## trigonal Ge2InGaTe5 [P3m1, trigonal]
DFT-LDA results
remark: doubtful: it includes the strain energy of another functional's geometry
E_f: -0.10 eV per atom

## orthorhombic Hf2GeO6 [Immm, orthorhombic]
DFT (PBE) results
me*: 0.53 mₑ

## Cs2TiCl6 [Fm-3m]
GW (G0W0 from PBE) results
computed smallest direct gap: 4.987 eV

## aluminum nitride
DFT-LDA results
GH: 123.8 GPa
modulus of elasticity (Hill average): 310.9 GPa
elastic stiffness coefficient c11: 396.9 GPa
elastic stiffness coefficient c12: 144.9 GPa
elastic stiffness coefficient c13: 113.2 GPa
observed: shear modulus 130 GPa, Young's modulus 330 GPa (substrate ceramic), C11 410 GPa (wurtzite, 300 K), C12 149 GPa, C13 99 GPa (wurtzite, 298 K)

## ZrSi5N8 [Pm]
DFT-LDA results
E_f: -1.38 eV per atom

## hexagonal PtFe [P-6m2, hexagonal]
SCAN results
net spin moment: 1.63 μB/atom
observed: PtFe (P4/mmm): saturation moment per atom 1.7 μB (magnetization)

## monoclinic Ga3GdO6 [Cm, monoclinic]
MACE-MPA-0 (machine-learned potential) results
GH: 40.44 GPa
modulus of elasticity (Hill average): 109.5 GPa

## In5GaSe6, sheet, both in-plane lattice constants changed by +1.5%
PBE+D3(BJ) results
remark: doubtful
IP: 5.91 eV

## hexagonal WAl5 [P6_322, hexagonal]
PW91 results
DOS near EF (about ±0.4 eV): 0.175 states/eV per atom

## La2Lu2N3F3 [Pm], -2% biaxial strain in the (001) plane
DFT (PBEsol) results
me*: 0.73 mₑ

## hexagonal silica [P6_222, hexagonal]
BKS (force field) results
GH: 23.90 GPa
modulus of elasticity (Hill average): 68.53 GPa
ΔE (vs. P3121 phase): 11.43 meV per atom
Poisson's ratio νH in the Hill approximation: 0.434
isotropic aggregate VP: 9.216 km s⁻¹
speed of sound (shear waves, polycrystal): 3.150 km s⁻¹
observed: shear modulus 41.5 GPa (beta quartz), Young's modulus 99.1 GPa (beta quartz), Poisson's ratio 0.194 (high quartz, high-temperature phase), longitudinal speed of sound 6.964 km/s (β-quartz, single crystal, 1000 K, Hill average from single-crystal constants, resonance), transverse speed of sound 4.015 km/s (β-quartz, single crystal, 1000 K, Hill average from single-crystal constants, resonance)

## monoclinic Pb2TeS [Cm, monoclinic]
rev-vdW-DF2 results
computed band-gap energy: 0.79 eV